Calculated properties

We ran PET-MAD-S 1.6 (machine-learned potential) on monoclinic Ag2O6PTa in C2/m, No. 12 and found that its average volume per atom is 13.3 Å³/atom.
We ran PET-MAD-S 1.6 (machine-learned potential) on tetragonal AgAs2Ca in P4/nmm, No. 129 (remark: doubtful: it relaxed to a cell whose proportions differ from the given one's by over 8%) and found that its average volume per atom is 21.5 Å³/atom.
We ran DFT (PBEsol) on cubic Cu7Zn in Fm-3m, No. 225 and found that its average volume per atom is 11.6 Å³/atom.
We ran r2SCAN+rVV10 on rhombohedral Br2Sr in R-3m, No. 166 and found that its average volume per atom is 36.3 Å³/atom. When Br2Sr (P4/n) is measured, the volume is 32.22 Å³/atom (diffraction).
We ran DFT (r2SCAN) on tetragonal AgCrPd2 in P4/mmm, No. 123 (pressurized to 16 GPa) and found that its average volume per atom is 14.1 Å³/atom.
We ran DFT (PBEsol) on BaSrCa2Bi2O in I4mm and found that its average volume per atom is 29.3 Å³/atom.
We ran HSE06+D3 on C18H16N2O4 in P-1 and found that its average volume per atom is 9.5 Å³/atom. In experiments on it, the volume is 9.92 Å³/atom (293 K, diffraction).
When Co2AlSi in Fm-3m (spins ferromagnetic) is calculated with OFR2, the average volume per atom is 10.7 Å³/atom.
When InGaAl2Sb4 in P222 is calculated with DFT (PBEsol), the average volume per atom is 23.9 Å³/atom.
When trigonal NiRh2Ru7 in P3m1, No. 156 is calculated with HISS, the average volume per atom is 12.9 Å³/atom.
We ran EAM (force field) on CuNiAl12 in R-3 and found that its average volume per atom is 15.9 Å³/atom.
When tetragonal CaMgSi2Zn in I-4m2, No. 119 is calculated with DFT (r2SCAN), the average volume per atom is 19.5 Å³/atom.
When tetragonal AlCaPt2Sn in P4/nmm, No. 129 is calculated with DFT (PBEsol), the average volume per atom is 19.9 Å³/atom.
When monoclinic ordered AgBS1.5Se0.5 in C2, No. 5 (C2 ordering, 46% unlike pairs) is calculated with hybrid DFT (HSE06), the average volume per atom is 16.7 Å³/atom.
We ran DFT (r2SCAN) on rhombohedral CdCl6Si in R-3, No. 148 and found that its average volume per atom is 22.3 Å³/atom.
When BaAg2SiS3Se in Cmc21 is calculated with DFT (r2SCAN), the average volume per atom is 23.9 Å³/atom.
We ran hybrid DFT (HSE06) on rhombohedral ordered Cs0.25Rb0.75GdTe2 in R-3m, No. 166 and found that its average volume per atom is 38.9 Å³/atom.
We ran r2SCAN+D3(BJ) on monoclinic MoSe3TeV in Cm, No. 8 and found that its average volume per atom is 21.2 Å³/atom.
When Sc2Cu6Ge in C2/m (+1.5% uniaxial strain along [100]) is calculated with DFT (PBEsol), the average volume per atom is 14.2 Å³/atom.
When rhombohedral ordered In0.8Al0.2P0.8Sb0.2 in R3m, No. 160 (+1% uniaxial deformation along [0001]) is calculated with GFN1-xTB (tight binding), the average volume per atom is 26.5 Å³/atom.
When orthorhombic AlBa2Zn in Imm2, No. 44 (-2.25% isotropic strain within the (100) plane) is calculated with MACE-MPA-0 (machine-learned potential), the average volume per atom is 32.2 Å³/atom.
We ran GFN1-xTB (tight binding) on rhombohedral ordered Sn0.125Si0.875 in R-3m, No. 166 and found that its average volume per atom is 23.0 Å³/atom.
We ran DFT (r2SCAN) on orthorhombic MgO3V in Cmcm, No. 63 (+2.4% isotropic strain within the (100) plane) and found that its average volume per atom is 14.4 Å³/atom. In the lab, unstrained MgO3V (Cmmm) shows a volume of 13.88 Å³/atom (diffraction).
When tetragonal Te3Ti in P4/mmm, No. 123 is calculated with DFT (r2SCAN), the average volume per atom is 28.9 Å³/atom.